Simulation summary

Calculations on Au2O3Se3S (P1, no. 1) with r²SCAN+rVV10 yield a volume of 19.5 Å³/atom.
Calculations on half-Heusler LiMgBi with r²SCAN+rVV10 yield a volume of 25.6 Å³/atom.
With r2SCAN meta-GGA, we obtain for HfGe3 (hafnium germanide) (Cmcm, no. 63) a volume of 18.9 Å³/atom.
Calculations on YTaF8 (yttrium tantalum fluoride) (P2_1, no. 4) with HSE06+D3 yield a volume of 17.1 Å³/atom.
With r2SCAN meta-GGA, we obtain for BaAlRhO4 (barium aluminum rhodium oxide) (Pmmn, no. 59) a volume of 13.4 Å³/atom.
With HSE06+D3, we obtain for Cu2NiWS5 (copper nickel tungsten sulfide) (Ibam, no. 72) a volume of 19.9 Å³/atom.
Calculations on SrPtAs2O5 (Cmc2_1, no. 36) with r2SCAN meta-GGA yield a volume of 15.9 Å³/atom.
Calculations on the Co-Ni-Pd compound Co4Ni3Pd (Amm2, no. 38) with r2SCAN meta-GGA yield a volume of 11.3 Å³/atom.
With r2SCAN meta-GGA, we obtain for In3O4 (indium oxide) (Fd-3m, no. 227) a volume of 14.2 Å³/atom.
Calculations on Ac2NiCrO6 (actinium nickel chromium oxide) (C2/m, no. 12) with r²SCAN+U yield a volume of 12.3 Å³/atom.
With r2SCAN meta-GGA, we obtain for Cu3ZnO4 (copper zinc oxide) (P-1, no. 2) a volume of 10.7 Å³/atom.
With r2SCAN meta-GGA, we obtain for InNbO4 (indium niobium oxide) (Pnc2, no. 30) a volume of 12.2 Å³/atom. As measured, InNbO4 (P2/c) has a volume of 11.96 Å³/atom (diffraction).
Calculations on Fe2SBr2 (Pnma, no. 62) with r²SCAN+rVV10 yield a volume of 20.7 Å³/atom.
With r2SCAN meta-GGA, we obtain for InMoO (indium molybdenum oxide) (P2/m, no. 10) a volume of 16.8 Å³/atom.
Calculations on BiSnF5 (bismuth tin fluoride) (C2/m, no. 12) with r²SCAN+rVV10 yield a volume of 16.2 Å³/atom.
With rev-vdW-DF2, we obtain for HgBF4 (R-3m, no. 166) a volume of 15.8 Å³/atom.
Calculations on Cr (Im-3m) (no spin) with r²SCAN+rVV10 yield a volume of 11.2 Å³/atom. Experimentally, Cr (Im-3m) has a volume of 11.99 Å³/atom (diffraction).
With r2SCAN meta-GGA, we obtain for the V-Sn compound VSn (P6/mmm, no. 191) a volume of 20.5 Å³/atom.
Calculations on Si2Sb2Te (Cmc21) with r²SCAN+rVV10 yield a volume of 29.4 Å³/atom.
With r²SCAN+U, we obtain for RbMoO2 (R-3m) a volume of 14.8 Å³/atom.
With r2SCAN meta-GGA, we obtain for the Cr-Co-Ga compound Cr5Co11Ga8 (P-42m, no. 111) a volume of 11.8 Å³/atom.
With r2SCAN meta-GGA, we obtain for Ta2TcO7 (tantalum technetium oxide) (I-4m2, no. 119) a volume of 13.4 Å³/atom.
Calculations on SrCaGe (strontium calcium germanide) (Pnma, no. 62) with r2SCAN meta-GGA yield a volume of 30.5 Å³/atom. Experimentally, it has a volume of 30.77 Å³/atom (diffraction).
With r2SCAN meta-GGA, we obtain for Zr2WN4 (zirconium tungsten nitride) (C2/m, no. 12) a volume of 12.3 Å³/atom.